Simulation summary

delafossite AgScO2 in R-3m was studied in DFT-PBE, where its volume per atom equals 14 Å^3/atom.
LaAuS2 in P2_1/c was studied in DFT-r2SCAN, where its volume per atom equals 27 Å^3/atom.
Experiment gives NaNiO2 (C2/m) a volume of 9.98 Å³/atom (diffraction). Within HSE06+D3, monoclinic sodium nickel oxide is found to have a volume per atom of 9 Å^3/atom.
Na8La2O4(O2)3 in R3m was studied in DFT-r2SCAN, where its volume per atom equals 14 Å^3/atom.
Within r2SCAN+rVV10, Cs2CaScI6 in P6_3/mmc is found to have a volume per atom of 43 Å^3/atom.
W5CoC6 in P-62m was studied in DFT-r2SCAN, where its volume per atom equals 10 Å^3/atom.
When PdGa (P213) is measured, the volume is 14.68 Å³/atom (295 K, diffraction). PdGa in Pm-3m was studied in DFT-PBE, where its volume per atom equals 15 Å^3/atom.
ordered W0.5Mo0.5Br3 in P-62m was studied in r2SCAN+U+rVV10, where its volume per atom equals 30 Å^3/atom.
Within DFT-HSE06, SrMg(CO3)2 in R-3 is found to have a volume per atom of 12 Å^3/atom.
CsTi2Te3 in P4/mmm was studied in DFT-r2SCAN, where its volume per atom equals 35 Å^3/atom.
Within DFT-r2SCAN, ordered W0.5Mo0.5Te2 in P-6m2 is found to have a volume per atom of 27 Å^3/atom.
As measured, HgI2 (Cmc21) has a volume of 40.75 Å³/atom (diffraction). Within rev-vdW-DF2, mercuric iodide in Cmc2_1 is found to have a volume per atom of 39 Å^3/atom.